* BaCu2Se2 in I4/mmm: PBEsol calculated energy gap 0.4 eV; vs experiment: BaCu2Se2 (Pnma): band gap = 1.8 eV (powder, 295 K, diffuse reflectance)
* ScAl2N3 in P3m1, -1% equibiaxial strain in (0001): PBEsol ε(0) 10
* GaBP2 in P-6m2: rev-vdW-DF2 (remark: without LO-TO splitting) ω_max(Γ) 594 cm⁻¹
* HfPbO4 in P-4m2: PBE E_f -2.1 eV atom⁻¹
* InAl2P3 in P3m1, at 8 GPa: PBE me* 0.34 m_0
* Ba2MnHgS4 in P4/mmm: r²SCAN magnetic moment per atom 0.5 Bohr magnetons per atom
* Au2Si in P63/mmc: PBEsol density of states within about 0.2 eV of the Fermi energy 0.285 states/eV per atom
* Ba4TiSnO8 in C2/m: WC E_f -3.0 eV atom⁻¹
* Sr3Ni2O6 in R-3c: PBE+U a 9.569 Å, unit-cell edge length c 10.87 Å
* orthorhombic RuB2, under uniaxial strain of -1% in the [001] direction: MACE-MPA-0 (machine-learned potential) lowest optical phonon frequency at Γ (imaginary shown as negative) 150.3 cm⁻¹
* CsO3Br in R3m: PBE (remark: without LO-TO splitting) ω_max(Γ) 761 cm⁻¹
* WC-type TaN: r²SCAN stiffness matrix element C33 863.9 GPa, stiffness matrix element C44 250.9 GPa
* KNa3Ga6 in I4mm: TPSS density of states within about 0.2 eV of the Fermi energy 0.060 states/eV per atom
* ordered CdS0.5Te0.5 in P3m1, -0.75% equibiaxial strain in (0001): PET-OMAD-S (machine-learned potential) total energy per atom referenced to zero strain 0.824 meV/atom, ⟨σ∥⟩ (tension positive) -0.604 GPa
* CuTaO3 in R-3c: PBEsol V/N 11 A^3/atom
* Zn2Si2S3Te3 in C2/m: PET-OMAD-S (machine-learned potential) V/N 21 A^3/atom
* TaSiC2 in P3m1: PBE V/N 12 A^3/atom
* ZrTi6PtSi8 in Pm, at a pressure of 7.5 GPa: PBEsol density of states within about 0.4 eV of the Fermi energy 0.487 states/eV per atom
* ordered InP0.5As0.5 in P-4m2, +1% equibiaxial strain in (110): GFN1-xTB (tight binding) total energy per atom referenced to zero strain 1.015 meV/atom, ⟨σ∥⟩ (tension positive) 0.591 GPa
* MnTe in Cmc21, -0.75% uniaxial strain along [010]: PET-OMat-S (machine-learned potential) V/N 32 A^3/atom; vs experiment: unstrained MnTe (P63/mmc): volume = 24.89 Å³/atom (diffraction)
* Ir3Ge7-type Mo3Sb7, under uniaxial strain of +1.5% in the [111] direction: r²SCAN a 9.645 Å, mass per unit volume 8.442 g cm⁻³, average distance from each atom to its closest neighbor 2.809 Å, shortest Sb–neighbor distance in the first coordination shell 2.794 Å, largest Sb–ligand distance in the first coordination shell 3.114 Å, average transverse strain -0.364 %; vs experiment: unstrained Mo3Sb7 (cubic Ir3Ge7-type, Im-3m): a = 9.569 Å (300 K, powder X-ray diffraction)
* alpha′-Ag3In, +1% equibiaxial strain in (110): SevenNet-l3i5 (machine-learned potential) total energy per atom referenced to zero strain 0.538 meV/atom, ⟨σ∥⟩ (tension positive) 0.469 GPa
* MnNi3Al2 in P4/mmm: PBEsol lowest optical phonon frequency at Γ (imaginary shown as negative) 140.8 cm⁻¹
* Li2MgGeO4 in C2/m: PBE+D3(BJ) V/N 9 A^3/atom